According to HISS, Nb3Au [Pm-3n, cubic] ((110)-plane biaxial strain: +1%) has a volume of 17.8 Å³ per atom. When unstrained Nb3Au (Pm-3n) is measured, the volume is 17.56 Å³/atom (diffraction). According to DFT-PBEsol, Tl3TeBr [C2/m, monoclinic] ((100)-plane biaxial strain: -1.5%) has a volume of 34.2 Å³ per atom.